Computed values

crystal, space group, functional, remark, result, experiment
LiGaS2, Pna21, r2SCAN, -, a 6.533 Å; b 7.868 Å; lattice parameter c 6.247 Å, "a = 6.513, b = 7.863, c = 6.218 Å (diffraction, on the paper's own axes)"
LiBaF₃, "Pm3̄m, no. 221", HSEsol, "of the electrons alone, at long wavelengths", optical index n 1.58; birefringence 0.000, "refractive index 1.544 (powder, at 589 nm, grain immersion)"